Simulation summary

A neutral F vacancy (site 1 of 4) in InNH5OF4 in P-1 (24-atom cell) was studied in r²SCAN0, where its theoretical maximum bandgap in the neighbourhood of the Fermi energy equals 3.882 eV, its theoretical E_gap (HOMO-LUMO) equals 2.296 eV, its cell spin magnetic moment equals 0.996 Bohr magnetons and its highest spin moment of any atom equals 0.399 Bohr magnetons.
ordered Ge0.75Si0.25 in Pm was studied in PBEsol, where its theoretical maximum bandgap in the neighbourhood of the Fermi energy equals 0.203 eV and its theoretical E_gap (HOMO-LUMO) equals 0.203 eV.
N substituting for O (site 1 of 7) in Al2Ti2GeO9 in C2/m (1 in 18) was studied in HISS, where its theoretical maximum bandgap in the neighbourhood of the Fermi energy equals 4.011 eV, its theoretical E_gap (HOMO-LUMO) equals 4.011 eV, its cell spin magnetic moment equals 1 Bohr magnetons and its highest spin moment of any atom equals 0.673 Bohr magnetons.
Pt3SnS4Se4 in P-3m1 was studied in DD-RSH-CAM, where its theoretical maximum bandgap in the neighbourhood of the Fermi energy equals 0.782 eV and its theoretical E_gap (HOMO-LUMO) equals 0.782 eV.
Within PBEsol, neutral interstitial hydrogen (H_{i}) in NiSrH6 in R-3m (simulation box of 32 atoms) is found to have a theoretical maximum bandgap in the neighbourhood of the Fermi energy of 1.303 eV and a theoretical E_gap (HOMO-LUMO) of 0.000 eV.
Tellurium incorporated on the sulfur sublattice (TeS) (site 1 of 2) in 4H-ZnS (1 out of 16) was studied in r2SCAN, where its theoretical maximum bandgap in the neighbourhood of the Fermi energy equals 2.203 eV and its theoretical E_gap (HOMO-LUMO) equals 2.203 eV. Measurements on undoped ZnS (4H, P63mc) find a band gap of 3.85 eV.
Within M06-SX, Li substituting for K in RbKHgTe in F-43m (1 in 8) is found to have a theoretical maximum bandgap in the neighbourhood of the Fermi energy of 2.310 eV and a theoretical E_gap (HOMO-LUMO) of 2.310 eV.
AlGa6As7 in I-4m2 was studied in r2SCAN, where its theoretical maximum bandgap in the neighbourhood of the Fermi energy equals 1.143 eV and its theoretical E_gap (HOMO-LUMO) equals 1.143 eV.
Al3Ga4As6Sb in R3m was studied in HSE06, where its theoretical maximum bandgap in the neighbourhood of the Fermi energy equals 0.733 eV and its theoretical E_gap (HOMO-LUMO) equals 0.733 eV.
Within r2SCAN, a neutral fluorine vacancy defect (VF) in CdRaSbF in P4/nmm (simulation box of 32 atoms) is found to have a theoretical maximum bandgap in the neighbourhood of the Fermi energy of 0.230 eV and a theoretical E_gap (HOMO-LUMO) of 0.000 eV.
Ge8SSe3Te4 in Pm was studied in r²SCAN0, where its theoretical maximum bandgap in the neighbourhood of the Fermi energy equals 1.475 eV and its theoretical E_gap (HOMO-LUMO) equals 1.475 eV.
A neutral aluminum vacancy defect (VAl) (site 3 of 3) in ordered Sc0.375Ga0.25Al0.375N in P3m1 (simulation box of 64 atoms) was studied in HSE06, where its theoretical maximum bandgap in the neighbourhood of the Fermi energy equals 1.399 eV, its theoretical E_gap (HOMO-LUMO) equals 0.523 eV, its cell spin magnetic moment equals 3 Bohr magnetons and its highest spin moment of any atom equals 0.659 Bohr magnetons.
Within HSE06, Ge2N2O in Cmc2_1 is found to have a theoretical maximum bandgap in the neighbourhood of the Fermi energy of 4.477 eV and a theoretical E_gap (HOMO-LUMO) of 4.477 eV.
Within HSE06, tantalum incorporated on the zinc sublattice (TaZn) in ZnO (1 out of 18) is found to have a theoretical maximum bandgap in the neighbourhood of the Fermi energy of 1.938 eV and a theoretical E_gap (HOMO-LUMO) of 0.000 eV. Measurements on undoped ZnO (P63mc) find a band gap of 3.37 eV (powder, 10 K, photoluminescence).
Within MN12-SX, ferroelectric LiTaO3 in R3c is found to have a theoretical maximum bandgap in the neighbourhood of the Fermi energy of 5.637 eV and a theoretical E_gap (HOMO-LUMO) of 5.637 eV. When it is measured, the band gap is 4.7 eV.
P substituting for Cu in delafossite CuGaO2 in R-3m (14.3% P) was studied in N12 (remark: doubtful: the moment doesn't fit the electron count, so bands are partly filled on this k-mesh), where its theoretical maximum bandgap in the neighbourhood of the Fermi energy equals 0.458 eV and its theoretical E_gap (HOMO-LUMO) equals 0.000 eV. As measured, undoped CuGaO2 (R-3m) has a band gap of 2.55 eV (powder, optical absorption).
Aluminum incorporated on the boron sublattice (AlB) in Ba4B2N4O in Cmce (1 out of 8) was studied in r²SCAN+rVV10, where its theoretical maximum bandgap in the neighbourhood of the Fermi energy equals 2.478 eV and its theoretical E_gap (HOMO-LUMO) equals 2.478 eV.
Within RS-DDH, calcium incorporated on the bismuth sublattice (CaBi) (site 2 of 2) in Bi2SrO4 in C2/m (1 out of 8) is found to have a theoretical maximum bandgap in the neighbourhood of the Fermi energy of 1.956 eV, a theoretical E_gap (HOMO-LUMO) of 1.780 eV, a cell spin magnetic moment of 1 Bohr magnetons and a highest spin moment of any atom of 0.351 Bohr magnetons.
ZnCdMgO3 in P-4m2 was studied in PBEsol, where its theoretical maximum bandgap in the neighbourhood of the Fermi energy equals 0.690 eV and its theoretical E_gap (HOMO-LUMO) equals 0.690 eV.
CuCoNiO4 in Imma was studied in PBE0 (remark: doubtful: a missing or small moment may come from starting with too little spin, or none), where its theoretical maximum bandgap in the neighbourhood of the Fermi energy equals 1.415 eV and its theoretical E_gap (HOMO-LUMO) equals 1.415 eV.
Within TASK, Br substituting for S (site 1 of 3) in Sr2Hf3S8 in C2/m (1 in 16) is found to have a theoretical maximum bandgap in the neighbourhood of the Fermi energy of 2.678 eV and a theoretical E_gap (HOMO-LUMO) of 0.000 eV.
The neutral lithium interstitial (Li_{i}) in ordered CdSe0.125Te0.875 in Fmm2 (simulation box of 32 atoms) was studied in HSE06, where its theoretical maximum bandgap in the neighbourhood of the Fermi energy equals 1.392 eV and its theoretical E_gap (HOMO-LUMO) equals 0.000 eV.
chalcopyrite GaCuS2 was studied in HISS, where its theoretical maximum bandgap in the neighbourhood of the Fermi energy equals 2.725 eV and its theoretical E_gap (HOMO-LUMO) equals 2.725 eV. As measured, it has a band gap of 2.43 eV (chalcopyrite, direct).
Iridium incorporated on the strontium sublattice (IrSr) in tetragonal HfSrO3 (1 out of 6) was studied in r2SCAN, where its theoretical maximum bandgap in the neighbourhood of the Fermi energy equals 0.725 eV and its theoretical E_gap (HOMO-LUMO) equals 0.000 eV. Measurements on undoped HfSrO3 (cubic perovskite, Pm-3m) find a band gap of 6.1 eV.
Within r2SCAN, Ni substituting for Zn in ZnWO4 in P2/c (1 in 4) is found to have a theoretical maximum bandgap in the neighbourhood of the Fermi energy of 2.609 eV and a theoretical E_gap (HOMO-LUMO) of 2.609 eV.
Within r²SCAN+rVV10, PbN2S2 in P212121 is found to have a theoretical maximum bandgap in the neighbourhood of the Fermi energy of 1.183 eV and a theoretical E_gap (HOMO-LUMO) of 1.183 eV.
2H-SnS2 in P-3m1 was studied in HSE06, where its theoretical maximum bandgap in the neighbourhood of the Fermi energy equals 2.344 eV and its theoretical E_gap (HOMO-LUMO) equals 2.344 eV. In experiments on it, the band gap is 2.22 eV (single crystal, n-type, grown by chlorine vapor transport).
Sb2STe2 in R-3m was studied in HSE06+D3(BJ), where its theoretical maximum bandgap in the neighbourhood of the Fermi energy equals 0.420 eV and its theoretical E_gap (HOMO-LUMO) equals 0.420 eV.
Within HSE06, GaAgBr2I2 in P1 is found to have a theoretical maximum bandgap in the neighbourhood of the Fermi energy of 3.754 eV and a theoretical E_gap (HOMO-LUMO) of 3.754 eV.
Bi substituting for As (site 5 of 7) in InGa6As7 in Cm (1 in 21) was studied in M06-2X, where its theoretical maximum bandgap in the neighbourhood of the Fermi energy equals 3.715 eV and its theoretical E_gap (HOMO-LUMO) equals 3.715 eV.
LT-PtTiGe was studied in HSE06, where its theoretical maximum bandgap in the neighbourhood of the Fermi energy equals 1.659 eV and its theoretical E_gap (HOMO-LUMO) equals 1.659 eV.
Aluminum incorporated on the magnesium sublattice (AlMg) in Zn2MgO3 in P2_1/m (1 out of 4) was studied in PBEsol, where its theoretical maximum bandgap in the neighbourhood of the Fermi energy equals 1.452 eV and its theoretical E_gap (HOMO-LUMO) equals 0.000 eV. Experiment gives Zn2MgO3 (alloy, P63mc) a band gap of 3.99 eV (film, optical transmission).